DFT results

formula	symmetry	method	volume [Å³/atom]	experimental value
thiospinel MnCr2S4	-	PBE+U	19.4	volume = 18.45 Å³/atom (diffraction)
CdP4	P21/c	revPBE	21.7	volume = 20.67 Å³/atom (diffraction)
Rb2AgVS4	Fddd	vdW-DF2	30.3	volume = 28.16 Å³/atom (diffraction)
NbMn2	P63/mmc	PBE0	16.4	-
γ-CsPbI3	-	vdW-DF-cx	46.3	volume = 47.46 Å³/atom (295 K, diffraction)
CrB-type PrNi	-	LAK	23.8	volume = 22.06 Å³/atom (diffraction)
Co2MnGe	Fm-3m	HSEsol	11.3	-
delta-MoN	P63mc	PBE	10.1	volume = 10.01 Å³/atom (diffraction)
demicheleite-(I) (BiSI)	Pnma	PBEsol	29.9	volume = 29.62 Å³/atom (diffraction)
zincblende GaP	-	BLYP	21.9	volume = 20.24 Å³/atom (diffraction)
AgBiP2Se6	R-3	revPBE+D3	23.8	volume = 25.30 Å³/atom (293 K, diffraction)
half-Heusler LuPtBi	-	r2SCAN0	23.9	-